DFT results

formula & space group & system & method & remark & result & measured \\
\hline
monoclinic Cu$_{2}$ZnSiS$_{2}$Se$_{2}$ & C2, no. 5 & manganese on the copper site (Mn$_{Cu}$), substitution level 1/8 & HISS & doubtful: the moment doesn't fit the electron count, so bands are partly filled on this k-mesh & theoretical widest gap near the Fermi level 2.357 eV; theoretical gap between filled and empty levels 0.000 eV; net spin moment of the cell 4.5 μB; largest spin moment on one atom 4.183 μB & - \\
orthorhombic WSTe & Imm2, no. 44 & sheet, 1L nanosheet & HSE06+D3(BJ) & - & theoretical band gap 1.67 eV & - \\
rhombohedral ordered Mg$_{0.25}$Zn$_{0.75}$Se$_{0.25}$Te$_{0.75}$ & R3m, no. 160 & neutral zinc antisite on the tellurium site (Zn$_{Te}$) (site 3 of 3), relative to the pure elements, supercell of 32 atoms & AM05 & doubtful: it includes the strain energy of another functional's geometry & formation energy 3.87 eV & - \\
hexagonal Hf$_{4}$InN$_{3}$ & P6$_{3}$/mmc, no. 194 & carbon on the nitrogen site (C$_{N}$) (site 2 of 2), substitution level 1/18 & r²SCAN & - & substitution energy 0.93 eV & - \\
hexagonal Mn$_{4}$AlC$_{2}$As & P$\bar{6}$m2, no. 187 & (11$\bar{2}$0) surface, film thickness 5.8 Å & HSE06 & - & net magnetic moment 1.45 μB/atom & - \\
TiMo$_{2}$Al$_{2}$ & - & (100) film, thickness t ≈ 10 Å (ordered-cell indices) & rVV10 & - & work function 4.49 eV & - \\
tetragonal AlN & P4$_{2}$/mnm, no. 136 & (110) surface, film thickness 16.8 Å & LDA & - & theoretical band gap 2.42 eV & bulk AlN (P63mc): band gap = 5.9 eV \\
Ca3LaTi4O12 & Pm & Hf substituting for Ti (site 2 of 2), 1 in 8 & SG4 & doubtful: it includes the strain energy of another functional's geometry & substitution energy -0.73 eV & - \\
Mg3VRh4 & R-3m & (10-10) surface, 6.2 Å film & HSE06 & - & density of states within about 0.2 eV of the Fermi level 0.446 states/eV per atom & - \\
MgZnGa2Al2O8 & Imm2 & - & vdW-DF-cx & - & energy of mixing from ZnGaAlO4 and MgGaAlO4 in the Imma structure -1.350 meV/atom & - \\
monoclinic FrCdI$_{3}$ & C2/m, no. 12 & - & PBEsol & - & theoretical band gap 2.62 eV & - \\
Cu3Au-type PtNi$_{3}$ & - & iron on the nickel site (Fe$_{Ni}$), substitution level 1/24 & PBEsol+DMFT & - & largest lasting moment of a d shell in the paramagnet 2.654 μB; largest instantaneous moment of a d shell 2.853 μB & - \\
tetragonal Ag$_{2}$HgI$_{4}$ & I$\bar{4}$2m, no. 121 & cadmium on the mercury site (Cd$_{Hg}$), substitution level 1/8 & HSE06 & - & theoretical widest gap near the Fermi level 2.400 eV; theoretical gap between filled and empty levels 2.400 eV & Ag2HgI4 (I-4): band gap = 2.45 eV (nanostructure, diffuse reflectance) \\
cubic YbPt$_{3}$ & Pm$\bar{3}$m, no. 221 & (111) surface, film thickness 7.0 Å & SOGGA & doubtful & density of states within about 0.2 eV of the Fermi level 1.055 states/eV per atom & - \\
BaSn5Te6 & C2/m & - & r²SCAN & - & formation energy -0.53 eV/atom & - \\
orthorhombic ordered Mg$_{0.25}$Zn$_{0.75}$Te & Amm2, no. 38 & silver on the zinc site (Ag$_{Zn}$) (site 2 of 2), substitution level 1/12 & PET-OMat-S (machine-learned potential) & - & substitution energy 0.82 eV & - \\
tetragonal La$_{2}$MnAuN & P4/mmm, no. 123 & - & r2SCAN+rVV10 & - & density of states within about 0.4 eV of the Fermi level 0.650 states/eV per atom; spin polarisation near the Fermi level -9.63 %; largest spin moment on one atom 3.409 μB & - \\
monoclinic YSb$_{7}$ & Pm, no. 6 & dopants on mutually distant sites & r²SCAN & - & interaction energy of the pair (negative for attraction) -0.394 eV & - \\
trigonal TiIrSi & P31m, no. 157 & - & HSE06 & doubtful: the average over energy may be far from the value at the Fermi level itself, and can even change the other way & density of states within about 0.4 eV of the Fermi level 0.354 states/eV per atom & - \\
Mg2NiCu3 & R-3m & neutral Ni-on-Cu antisite, 24-atom cell, from the pure elements & LDA & doubtful: it includes the strain energy of another functional's geometry & formation energy -0.01 eV & - \\
Ta3InB2 & P63/mmc & - & vdW-DF3-opt2 & - & density of states within about 0.4 eV of the Fermi level 0.296 states/eV per atom & - \\
tetragonal LaPdNiSb$_{2}$ & P4/nmm, no. 129 & (100) surface, film thickness 4.6 Å & PBEsol & - & work function 4.16 eV & - \\
tetragonal HfCoGe$_{2}$ & P4/nmm, no. 129 & (101) surface, film thickness 10.4 Å & LDA & doubtful: it includes the strain energy of another functional's geometry & surface energy 1.94 J/m2 & - \\
hexagonal ScTe & P6$_{3}$/mmc, no. 194 & - & r²SCAN & - & lattice constant a 4.131 Å; lattice constant c 13.75 Å & a = 4.097, c = 13.602 Å (293 K, diffraction) \\